Simulation summary

Crystal  Space group  lab value  Method  Remark  Result
vysotskite (PdS)  -  volume 17.08 Å³/atom (diffraction)  MS2  -  mean atomic volume 17.3 Å3/atom
chalcopyrite AgInS2  I-42d  band gap 1.87 eV (chalcopyrite, direct)  RPBE  -  computed minimum direct band gap 0.45 eV
layered perovskite Sr2Nb2O7  Cmc21  band gap 3.9 eV (layered perovskite)  PBE0  -  computed minimum direct band gap 5.18 eV
LiFePO4  Pnma  saturation moment per atom 0.6286 μB (orthorhombic olivine, single crystal, in a saturating field, 5 K, pulsed-field magnetization)  r2SCAN0  in its own antiferromagnetic order  net magnetization 0.00 Bohr magnetons per atom
orthorhombic NdFeO3  Pnma  optical gap 2.06 eV (orthorhombic)  r2SCAN0  4f levels left out  computed E_gap 5.11 eV
orthorhombic PdSe2  Pbca  highest zone-centre phonon 271.5 cm⁻¹ (orthorhombic puckered pentagonal layered, 300 K, Raman)  AM05  without LO-TO splitting  ω_max(Γ) 262 cm^-1
tetragonal CdMoTeO6  P-421m  volume 14.05 Å³/atom (diffraction)  SCAN  -  mean atomic volume 14.0 Å3/atom
orthorhombic Sr4V2O4(Se2O5)(SeO3)4  Fdd2  a = 12.158, b = 25.161, c = 12.859 Å (296 K, diffraction, on the paper's own axes)  PBE0  -  length of lattice vector a 12.126 Å; lattice parameter b 25.853 Å; unit-cell parameter c 13.074 Å
molybdite (MoO3)  -  formation enthalpy -745.17 kJ/mol (orthorhombic, 298.15 K, combustion calorimetry)  HSEsol  -  formation energy from the elements -1.89 eV per atom
CsCl-type CsI  Pm-3m  longitudinal speed of sound 2.225 km/s (CsCl type, 286 K, Hill average from single-crystal constants, ultrasonic pulse), transverse speed of sound 1.276 km/s (CsCl type, 286 K, Hill average of single-crystal elastic constants, ultrasonic pulse), Debye temperature 124 K (single crystal, calorimetric, specific heat at 1.7-20 K)  AM05  -  longitudinal velocity of sound 1.97 km/s; S-wave velocity VS 1.13 km/s; characteristic Debye temperature Θ 101 K
chalcopyrite CuAlSe2  I-42d  volume 21.54 Å³/atom (diffraction)  r2SCAN-L  -  mean atomic volume 21.8 Å3/atom
orthorhombic CsErZnTe3  Cmcm  band gap 2.12 eV (approximate value)  HSE06+D3  4f levels left out  computed minimum direct band gap 2.03 eV
rock-salt EuTe  Fm-3m  -  r2SCAN+D3  -  net magnetization 3.50 Bohr magnetons per atom
α-Cd3As2  I41/acd  formation enthalpy -39 kJ/mol (298 K, thermochemical tables)  vdW-DF3-opt2  -  formation energy from the elements -0.06 eV per atom
Ta2NiS5  Cmcm  a = 3.415, b = 12.146, c = 15.097 Å (orthorhombic, earlier experimental structure determination, on the paper's own axes)  r2SCAN+D3  -  length of lattice vector a 3.413 Å; lattice parameter b 12.148 Å; unit-cell parameter c 15.099 Å
monoclinic TaNi3  -  -  r2SCANh  -  spin moment at the Ni site 0.00 μB
1T-ZrS2  P-3m1  -  PBE+D3  -  highest zone-centre mode frequency (LO/TO splitting included) 344 cm^-1
beta-Ge3N4  P63/m  -  r²SCAN  -  mean atomic volume 12.4 Å3/atom
tetragonal CeRu2Si2  I4/mmm  -  HSEsol  -  spin moment at the Ce site 0.96 μB
trirutile CoTa2O6  -  -  r2SCAN+rVV10  -  spin moment at the Co site 2.57 μB
AuIn2  Fm-3m  volume 22.91 Å³/atom (diffraction)  PBE+D3  -  mean atomic volume 23.8 Å3/atom
tetragonal TlInSe2  I4/mcm  smallest direct gap 1.36 eV (TlSe type, single crystal, forbidden direct transition, extrapolated to zero pressure, optical absorption)  optB86b-vdW  -  computed minimum direct band gap 0.60 eV
sulvanite Cu3VS4  P-43m  -  revPBE  -  highest zone-centre mode frequency (LO/TO splitting included) 438 cm^-1
CaC2  I4/mmm  CaC2 (P-1): volume 16.32 Å³/atom (diffraction)  r²SCAN  -  mean atomic volume 15.9 Å3/atom